{"compound": "Ag4 Ca5 Zn1", "space_group": "P4/mmm, No. 123", "method": "HSEsol", "calculated band gap [eV]": 0.00}
{"compound": "Cr1 Mo1 N4 Ta2", "space_group": "P-6m2, No. 187", "system": "(11-20) slab, 4.2 Å film", "method": "GGA-PBEsol", "calculated band gap [eV]": 0.00}
{"compound": "In2 N1 Ti2", "space_group": "R-3m, No. 166", "system": "(11-20) slab, 10.9 Å film", "method": "r2SCAN+SOC", "calculated band gap [eV]": 0.00}
{"compound": "Co2 Pt1", "space_group": "Pnma, No. 62", "method": "PBEsol+DMFT", "calculated band gap [eV]": 0.00}
{"compound": "F6 Ge1 Tl2", "space_group": "P-3m1, No. 164", "system": "(11-20) slab, 8.7 Å film", "method": "HSE", "calculated band gap [eV]": 5.88}
{"compound": "CsAgRuBr5Cl", "space_group": "P1", "method": "PBEsol+DMFT", "calculated band gap [eV]": 0.00}
{"compound": "TiNbCN", "space_group": "I41md", "system": "(110) surface, 4.6 Å film", "method": "r²SCAN", "calculated band gap [eV]": 0.00}
{"compound": "Cu5 Pt1 Zn6", "space_group": "Immm, No. 71", "system": "(001) slab, 11.5 Å film", "method": "r²SCAN", "calculated band gap [eV]": 0.00}
{"compound": "ordered Ga0.5Al0.5As", "space_group": "P-3m1, No. 164", "system": "(11-20) slab, 9.4 Å film", "method": "HSE", "calculated band gap [eV]": 0.00}
{"compound": "BaAu2SnS4", "space_group": "I222", "method": "GW (G0W0 from r2SCAN)", "calculated band gap [eV]": 2.09}
{"compound": "Co1 P1 Te1", "space_group": "Pca21, No. 29", "method": "HSE", "calculated band gap [eV]": 1.02}
{"compound": "Ag3 Ga1 Sr1", "space_group": "I4mm, No. 107", "method": "HISS", "calculated band gap [eV]": 0.00}
{"compound": "BaMg2P2O8", "space_group": "P-3", "method": "rSCAN", "calculated band gap [eV]": 5.50}
{"compound": "Ag1 N1 O3", "space_group": "P21212, No. 18", "method": "HSEsol", "calculated band gap [eV]": 3.90}
{"compound": "ordered In0.5Al1.5NP", "space_group": "P3m1, No. 156", "system": "(11-20) slab, 7.0 Å film", "method": "r²SCAN", "calculated band gap [eV]": 1.25}
{"compound": "RuOsTe2Se2", "space_group": "C2", "method": "MN15-L", "remark": "doubtful: so small a gap may close between the k-points", "calculated band gap [eV]": 0.03}
{"compound": "CoBr2", "space_group": "P-3m1", "system": "sheet, 1 layer", "method": "r2SCAN+rVV10", "calculated band gap [eV]": 1.50, "experiment": "CoBr2 (P-3m1): band gap = 3.0 eV (film, 1 layer, scanning tunnelling spectroscopy)"}
{"compound": "Au1 Bi1 Pd2", "space_group": "Fm-3m, No. 225", "system": "(110) slab, 4.6 Å film", "method": "HSE", "calculated band gap [eV]": 0.00}
{"compound": "Cu2 Ga1 Zr1", "space_group": "Fm-3m, No. 225", "method": "r2SCAN+SOC", "calculated band gap [eV]": 0.00}
{"compound": "Cu3 Zr4", "space_group": "I4/mmm, No. 139", "system": "(110) slab, 11.4 Å film", "method": "GGA-PBEsol", "calculated band gap [eV]": 0.00}
{"compound": "In3 Ir2 Mg3 Pd1", "space_group": "P-62m, No. 189", "system": "(10-10) slab, 19.9 Å film", "method": "GGA-PBEsol", "calculated band gap [eV]": 0.00}
{"compound": "Ni4 Pd1", "system": "(110) film, about 8 Å thick ({210} on the underlying cubic axes)", "method": "HSE", "calculated band gap [eV]": 0.00}
{"compound": "Ag2 Se1 Te2", "space_group": "C2/m, No. 12", "system": "(100) slab, 6.9 Å film", "method": "GGA-PBEsol", "calculated band gap [eV]": 0.00}
{"compound": "Hf1 N1 Zr2", "space_group": "Cmc21, No. 36", "system": "(100) slab, 4.8 Å film", "method": "HSE", "calculated band gap [eV]": 0.00}